In the lab, unstrained C (Fd-3m) shows a volume of 5.67 Å³/atom (303 K, diffraction). Calculations on carbon (space group Fd-3m, no. 227) (uniaxial [001] strain of +1.5%) with PET-MAD-S 1.6 (machine-learned potential) yield an atomic volume of 5.7 Å³/atom.

Calculations on Rb2HgF4 (space group I4/mmm) (at 2 GPa) with DFT (PBE) yield an atomic volume of 20.8 Å³/atom.

With PBE+U, we obtain for Tl₃MnReO₈ (space group Cm, no. 8) an atomic volume of 18.9 Å³/atom.

In the lab, AlPO4 (I-4) shows a volume of 12.94 Å³/atom (diffraction). Calculations on aluminum orthophosphate (space group I-4, no. 82) with r2SCAN meta-GGA yield an atomic volume of 15.4 Å³/atom.

When unstrained In6WO12 (R-3) is measured, the volume is 12.19 Å³/atom (diffraction). Calculations on In₆WO₁₂ (space group R-3, no. 148) (uniaxial [1-100] strain of -1%) with SevenNet-l3i5+D3(BJ) (machine-learned potential) yield an atomic volume of 12.6 Å³/atom.

Calculations on Co2Ni2Pb3Sb9 (space group Cm) with DFT (PBE) yield an atomic volume of 24.8 Å³/atom.

With DFT (PBE), we obtain for Y₂ScAlO₆ (space group P-6m2, no. 187) an atomic volume of 12.9 Å³/atom.

When BaTiO3 (P63/mmc) is measured, the volume is 13.21 Å³/atom (296 K, diffraction). With DFT (PBE), we obtain for h-barium titanium oxide an atomic volume of 13.5 Å³/atom.

Calculations on Ga₆PAs₄Sb (space group R3, no. 146) with DFT (PBE) yield an atomic volume of 24.1 Å³/atom.

With r²SCAN+rVV10, we obtain for TiZr₃O₈ (space group I4/mmm, no. 139) (P = 6 GPa) an atomic volume of 10.3 Å³/atom.

With DFT (PBEsol), we obtain for C15b HfNi₅ an atomic volume of 11.9 Å³/atom.

As measured, CoSi2 (Fm-3m) has a volume of 12.87 Å³/atom (diffraction). Calculations on fluorite-type cobalt disilicide (space group Fm-3m, no. 225) with DFT (PBE) yield an atomic volume of 13.0 Å³/atom.

With DFT (PBEsol), we obtain for scheelite-type sodium rhenate(VII) an atomic volume of 13.9 Å³/atom.

Experimentally, unstrained Ba4Ta2O9 (P63/m) has a volume of 17.83 Å³/atom (diffraction). Calculations on gamma-Ba₄Ta₂O₉ (space group P6₃/m, no. 176) (+1.2% biaxial strain parallel to (0001)) with PET-OMAD-S (machine-learned potential) yield an atomic volume of 17.8 Å³/atom.

Measurements on CuInSe2 (I-42d) find a volume of 24.29 Å³/atom (diffraction). With DFT (PBEsol), we obtain for chalcopyrite copper indium selenide an atomic volume of 24.0 Å³/atom.

With MACE-MPA-0 (machine-learned potential), we obtain for MnFeNi (space group Imm2, no. 44) (-1.2% biaxial strain parallel to (001)) an atomic volume of 11.1 Å³/atom.

With DFT (PBEsol), we obtain for zirconium titanate (space group Cmmm, no. 65) (uniaxial [001] strain of +1.5%) an atomic volume of 11.6 Å³/atom.

With PBE+D3(BJ), we obtain for hafnium(IV) selenide (space group P6₃/mmc, no. 194) an atomic volume of 24.2 Å³/atom.

With PBE+D3(BJ), we obtain for MoSSe (space group P3m1, no. 156) (+0.75% biaxial strain parallel to (0001)) an atomic volume of 18.7 Å³/atom.

Calculations on Ge₉Si (space group Imm2, no. 44) with DFT (PBE) yield an atomic volume of 23.6 Å³/atom.

In the lab, unstrained BaNbO3 (Pm-3m) shows a volume of 13.18 Å³/atom (diffraction). Calculations on cubic perovskite BaNbO3 (space group Pm-3m) (-3% biaxial strain in the (001) plane) with MACE-MPA-0 (machine-learned potential) yield an atomic volume of 13.7 Å³/atom.

Calculations on TiZrS₄ (space group P-3m1, no. 164) with PBE+D3(BJ) yield an atomic volume of 19.9 Å³/atom.

With MACE-MPA-0 (machine-learned potential), we obtain for Si₆CGe₅ (space group P3m1, no. 156) an atomic volume of 19.9 Å³/atom.

Calculations on SiSn (space group Pm-3m, no. 221) (P = 2 GPa) with r2SCAN meta-GGA yield an atomic volume of 20.4 Å³/atom.